DFT results

Experiment gives LaSe (Fm-3m) a formation enthalpy of -398.5 kJ/mol, or -2.065 eV/atom (298.15 K, derived from measured atomisation enthalpy, Knudsen effusion mass spectrometry). According to HSE06+D3, rock-salt LaSe [Fm-3m] has a formation energy of -2.30 eV/atom. In experiments on LaC2 (I4/mmm), the formation enthalpy is -17 kcal/mol (298 K). At the PET-MAD (a learned potential that was trained on r2SCAN), at its own relaxed structure and not DFT's level, tetragonal lanthanum dicarbide shows a formation energy of -0.32 eV/atom. As measured, Ru2TiGe (Fm-3m) has a = 6.034 Å (polycrystal, 300 K, powder X-ray diffraction). According to optB88-vdW, Ru2TiGe [Fm-3m] has a lattice constant a of 6.078 Å. As measured, K3SbS4 (Cmc21) has a highest zone-centre phonon of 390 cm⁻¹ (powder, Raman). At the PET-OMAD, harmonic, on a structure that the potential relaxed and DFT didn't level, potassium thioantimonate [Cmc2₁] (remark: without LO-TO splitting) shows a highest zone-center phonon frequency of 368 cm-1.